With PET-OMat-S (machine-learned potential), we obtain for GaAs (space group P42/mnm) (under biaxial strain of +1.2% in the (001) plane) a mean atomic volume of 25.6 Å³ per atom. Experimentally, unstrained GaAs (F-43m) has a volume of 22.59 Å³/atom (diffraction).
Calculations on TlAgI2 (space group I4/mcm) (at p = 2 GPa) with optPBE-vdW yield a mean atomic volume of 32.6 Å³ per atom. Experimentally, TlAgI2 (I4/mcm) at ambient pressure has a volume of 33.30 Å³/atom (diffraction).
Calculations on YSc2AlN4 (space group Pmmm) with DFT-r2SCAN yield an E_form of -1.80 eV atom⁻¹.
With DFT-r2SCAN, we obtain for ordered BaZr0.5Ti0.5O3 (space group Fm-3m) ([111] axis strained uniaxially by -0.75%) (remark: without LO-TO splitting) a highest phonon wavenumber at q = 0 (without LO–TO splitting) of 784 cm-1.
With DFT-r2SCAN, we obtain for CdHgSeTe (space group Pmm2) a lowest optical phonon frequency at Γ (imaginary shown as negative) of 20.04 cm-1, an average κL at 300 K of 0.919 W/m·K and an orientation-averaged phonon thermal conductivity at 300 K for isotopically pure material of 0.922 W/m·K.
Calculations on SrRhGa (space group P4/nmm) (-0.75% biaxial strain in the (001) plane) with AM05 yield a calculated electronic band gap of 0.00 eV.
With DFT-r2SCAN, we obtain for ordered In0.2Al0.8P0.2As0.8 (space group R3m) ([0001] axis strained uniaxially by +1.5%) (remark: without LO-TO splitting) a highest phonon wavenumber at q = 0 (without LO–TO splitting) of 429 cm-1.
With GFN1-xTB (tight binding), we obtain for ordered Ga0.75Al0.25P0.5As0.5 (space group P3m1) ([1-100] axis strained uniaxially by +2.4%) a mean atomic volume of 23.0 Å³ per atom.
Calculations on PbSnSr6NF (space group F-43m) with evGW0@r²SCAN yield a calculated Eg (direct) of 0.540 eV.
With DFT-r2SCAN, we obtain for MoTiZr (space group P3m1) an intrinsic resistivity at 300 K of 57.5 μΩ-cm.
Calculations on BeMg6Se3Te4 (space group R3m) with PET-MAD-S 1.6 (machine-learned potential) (remark: without LO-TO splitting) yield a highest phonon wavenumber at q = 0 (without LO–TO splitting) of 499 cm-1.
Calculations on MgLuNO (space group P4/mmm) with DFT-PBEsol yield a ΘD (elastic) of 579.5 K.
With DFT (LDA), we obtain for Ge3C (space group R3m) a density of electronic states g(E) within roughly 0.2 eV on either side of the Fermi level of 0.162 states/eV per atom, a mean Fermi velocity ⟨vF⟩ of 4.506 10⁵ m/s, a Voigt–Reuss–Hill shear modulus of 49.52 GPa, an aggregate Young's modulus Y (VRH) of 127.1 GPa, an elastic constant C11 of 144.8 GPa and an elastic constant C12 of 60.66 GPa.
Calculations on Rh (space group R-3m) with DFT-PBEsol yield an intrinsic resistivity at 300 K of 8.5 μΩ-cm. Experiment gives Rh (Fm-3m) a resistivity of 4.55 μΩ cm (273 K, printed as conductivity).
Calculations on In4P2BiSb (space group P3m1) with PET-OMat-S (machine-learned potential) yield a lowest optical phonon frequency at Γ (imaginary shown as negative) of 21.97 cm-1.
With HSE06+BSE, we obtain for Mg2H2O3 (space group P-3m1) ([11-20] axis strained uniaxially by -2%) an electron–hole binding energy of the lowest direct excitonic state of 0.618 eV, an excitation energy of the lowest-lying bright excitonic state of 5.231 eV and a BSE refractive index at 589 nm of 1.706.
Calculations on Ti2GaB6 (space group R-3m) with PET-OMat-S (machine-learned potential) (remark: without LO-TO splitting) yield a highest phonon wavenumber at q = 0 (without LO–TO splitting) of 917 cm-1.
With DFT-r2SCAN, we obtain for ZnSiS3 (space group R-3) (remark: doubtful) a hole effective mass (harmonic mean over directions) of 0.586 m_0.
With HSEsol, we obtain for Sr2NbO4 (space group I4/mmm) (+2% uniaxial strain along [110]) a calculated electronic band gap of 0.00 eV.
Calculations on TiSiC2 (space group R3m) with DFT-PBEsol (remark: doubtful) yield an effective mass of electrons of 0.77 m_0.
With MACE-MPA-0 (machine-learned potential), we obtain for W7Ta (space group P4/mmm) an elastic constant C44 of 127.2 GPa, a Voigt-Reuss-Hill Poisson ratio ν_VRH of 0.325, a vL (polycrystal) of 5.406 km s⁻¹, a polycrystalline transverse sound velocity of 2.752 km s⁻¹ and a ΘD (elastic) of 362.4 K.
Calculations on Cu2ZrSc3 (space group P4/mmm) (under biaxial strain of +1.2% in the (001) plane) with DFT-HSE06 yield a calculated electronic band gap of 0.00 eV.
With DFT-r2SCAN, we obtain for AgTa2F12 (space group P-1) a density of electronic states g(E) within roughly 0.4 eV on either side of the Fermi level of 0.195 states/eV per atom.
With PET-MAD-S 1.6 (machine-learned potential), we obtain for CaNaK2F6 (space group Fm-3m) (at p = 6 GPa) (remark: without LO-TO splitting) a highest phonon wavenumber at q = 0 (without LO–TO splitting) of 548 cm-1.